DFT results

Within r2SCAN+rVV10, HfSnS$_4$ in #164 is found to have a theoretical minimum direct band gap of 1.952 eV.
A freestanding sheet of MoSe$_2$ was studied in GGA-PBE, where its theoretical minimum direct band gap equals 1.585 eV.
ordered InAl$_{0.5}$Ga$_{0.5}$MgO$_4$ in #6 (+2% uniaxial strain parallel to [001]) was studied in GGA-PBE, where its theoretical minimum direct band gap equals 2.244 eV.
Within r2SCAN+D4, ordered Na$_{0.5}$Li$_{0.5}$Te$_{0.25}$Se$_{0.75}$ in #156 is found to have a theoretical minimum direct band gap of 0.380 eV.
Within r²SCAN, Ag$_3$SnP$_7$ in #11 ((001) in-plane biaxial strain of +1%) is found to have a theoretical minimum direct band gap of 0.899 eV.
Within GGA-PBE, ZrSi$_4$C$_5$ in #160 is found to have a theoretical minimum direct band gap of 0.762 eV.
Within PBE+D3(BJ), ZrGeTe4 in Cmc21 (-1.2% uniaxial strain along [001]) is found to have a theoretical minimum direct band gap of 0.240 eV.
Within GW (G0W0@PBE), ordered Ge$_{0.5}$Si$_{0.5}$O$_2$ in #216 is found to have a theoretical minimum direct band gap of 7.851 eV.
wurtzite MgTe (+2.4% biaxial (11$\bar{2}$0) strain at constant perpendicular cell length) was studied in HSE06@PBE, where its theoretical minimum direct band gap equals 2.844 eV. When unstrained MgTe (β, wurtzite, P63mc) is measured, the band gap is 3.49 eV (direct).
Within HSE06@PBE, beta-BiI (+1% biaxial (100) strain at constant perpendicular cell length) is found to have a theoretical minimum direct band gap of 1.038 eV. Experiment gives unstrained BiI (C2/m) a band gap of 0.09 eV (ARPES).
Within r²SCAN, ordered GaP$_{0.875}$As$_{0.125}$ in #8 is found to have a theoretical minimum direct band gap of 1.855 eV.
Within r²SCAN, ordered Mo$_{0.5}$W$_{0.5}$O$_3$ in #123 ((001) in-plane biaxial strain of +1%) is found to have a theoretical minimum direct band gap of 0.463 eV.
ordered Hg$_{0.25}$Zn$_{0.75}$S in #6 (+3% biaxial (010) strain at constant perpendicular cell length) was studied in HSE06@PBE, where its theoretical minimum direct band gap equals 1.854 eV.
beta-SnF$_2$ was studied in HSE06@PBE, where its theoretical minimum direct band gap equals 4.835 eV.
Within r²SCAN, cubic perovskite PbHfO$_3$ (Pmmm prior to relaxation) is found to have a theoretical minimum direct band gap of 2.906 eV. In experiments on PbHfO3 (perovskite, Pbam), the band gap is 3.4 eV (optical measurement).
Within HSE06@PBE, ordered Ge$_{1.5}$Si$_{1.5}$N$_4$ in #174 ((0001) in-plane biaxial strain of -0.8%) is found to have a theoretical minimum direct band gap of 4.903 eV.
TiSi$_2$O$_6$ in #5 was studied in B3LYP, where its theoretical minimum direct band gap equals 6.447 eV.
Within PBEsol+U, ordered Zr$_{0.25}$Ti$_{0.75}$O$_2$ in #21 (+1% uniaxial strain parallel to [010]) is found to have a theoretical minimum direct band gap of 2.621 eV.
YScGaN$_3$ in #156 was studied in GLLB-SC, where its theoretical minimum direct band gap equals 3.205 eV.
Within HSE, SnPtS2Se2 in Pm (at 4 GPa) (remark: doubtful: the step to a band edge, which was taken from another method's bands, may not hold here) is found to have a theoretical minimum direct band gap of 0.498 eV.
Within GLLB-SC, cubic Na$_3$Bi is found to have a theoretical minimum direct band gap of 0.671 eV. In experiments on Na3Bi (bilayer (two triple layers), (001) oriented, P63/mmc), the band gap is 0.41 eV (few layers, film, 2 layers, 5 K, scanning tunnelling spectroscopy).
LiAsF$_6$ in #148 ((10$\bar{1}$0) in-plane biaxial strain of +3%) was studied in HSE06@PBE, where its theoretical minimum direct band gap equals 7.329 eV.
A freestanding sheet of Sn$_2$PtS$_4$Se$_2$ (biaxially strained in plane by -0.8%) was studied in HSE06@PBE, where its theoretical minimum direct band gap equals 2.360 eV.
Within rev-vdW-DF2, CsScCl$_4$ in #137 is found to have a theoretical minimum direct band gap of 4.571 eV.